DFT results

(101) copper(II) oxide surface (P42/mmc), 7.6-Å-thick slab / BLYP / work function: 5.32 eV [measured: CuO (C2/c): work function 5.34 eV (photoemission)]
(11-20) Ti2Pt2GeSi surface (R3m), 4.2-Å-thick slab / AM05 / work function: 3.87 eV
Sb4S3SeTe2, tin atom occupying an antimony lattice site (site 3 of 4) in a sheet, sublattice concentration 1/16 / PW91 (remark: doubtful) / work function: 4.83 eV
(001) Zr2TaC3 surface (I4/mmm), 13.8-Å-thick slab / PBE / work function: 3.40 eV
CuSnO2 (P4mm), 2D sheet, 2-layer stack / LDA+U (remark: doubtful) / work function: 5.43 eV
(100) α-diplatinum silicide surface, 3.9-Å-thick slab / PBE / work function: 5.41 eV [measured: Pt2Si (I4/mmm): work function 5.6 eV]
PtTe (R-3m), 2D sheet, 2-layer stack / r2SCAN+D3(BJ) / work function: 4.72 eV
(100) PtNiGe2 surface (Pmn21), 7.2-Å-thick slab / PBE / work function: 4.67 eV
WGe2 (I4/mmm), (001) surface, 4.1 Å film / PBEsol / work function: 4.58 eV
(110) PtNiSi2 surface (P4mm), 4.6-Å-thick slab / PBEsol / work function: 5.00 eV
(10-10) hcp strontium surface (P63/mmc), 7.2-Å-thick slab / PBEsol / work function: 2.58 eV [measured: Sr (Fm-3m): work function 2.59 eV (experimental value quoted from Michaelson's 1977 compilation)]
ScVSi2 (Pmn21), (100) surface, 5.4 Å film / optB88-vdW / work function: 4.07 eV
tungsten disulphide, phosphorus atom occupying a sulfur lattice site in a sheet, sublattice concentration 1/24 / PBE (remark: doubtful) / work function: 5.74 eV
(11-20) AgIn surface (P3m1), 4.7-Å-thick slab / PBEsol / work function: 4.21 eV
ZrNiGe2 (Pmn21), (100) surface, 5.9 Å film / PBEsol / work function: 4.21 eV
(100) CoPdSi2 surface (P21), 13.8-Å-thick slab / PW91 / work function: 4.68 eV
(111) fluorite-type cobalt disilicide surface (Fm-3m), 18.6-Å-thick slab / LDA / work function: 5.28 eV [measured: CoSi2 (Fm-3m): work function 4.55 eV (polycrystal)]
(100) CoCu surface (C2/m), 12.1-Å-thick slab / PBEsol / work function: 4.97 eV
tantalum(IV) selenide, 2D sheet / PBE / work function: 4.64 eV
NiW, (110) thin film, about 9 Å thick, with ruthenium in place of the outermost tungsten / PBEsol / work function: 4.84 eV
(001) rock-salt lanthanum monosulphide surface, 5.8-Å-thick slab / PBEsol / work function: 2.36 eV [measured: LaS (phase not stated): work function 4.15 eV (1700 K, thermionic emission)]
(110) trisodium bismuthide surface (Fm-3m), 8.1-Å-thick slab / LDA / work function: 3.24 eV
CoFe, (110) thin film, about 10 Å thick, with molybdenum in place of the outermost iron / r2SCAN / work function: 4.77 eV
GeIn2Te4, chlorine atom occupying a tellurium lattice site (6-fold site) in a sheet, 25% Cl substitution / MS2 (remark: doubtful) / work function: 4.37 eV
(101) dinickel boride surface (I4/mcm), 6.4-Å-thick slab / PBE / work function: 4.67 eV
(100) NiFe surface (C2/m), 4.1-Å-thick slab / PBEsol / work function: 4.99 eV
(010) AgInSn surface (Amm2), 6.9-Å-thick slab / PBE / work function: 4.08 eV
carbon (R-3m), 2D sheet, 4-layer stack / r2SCAN+rVV10 (remark: doubtful) / work function: 4.31 eV [measured: C (graphene): work function 4.5 eV (monolayer, pristine, undoped)]
GeSb2Se4 (R3m), sheet, 2 layers / LDA (remark: doubtful) / work function: 5.91 eV
(11-20) NiAs-type zirconium monotelluride surface (P63/mmc), 3.7-Å-thick slab / PBE / work function: 3.83 eV
(100) IrNiSi2 surface (Pmn21), 7.0-Å-thick slab / vdW-DF-C09 / work function: 4.81 eV
Li, (110) film, about 7 Å thick, with Ag for the outermost Li / LDA / work function: 4.22 eV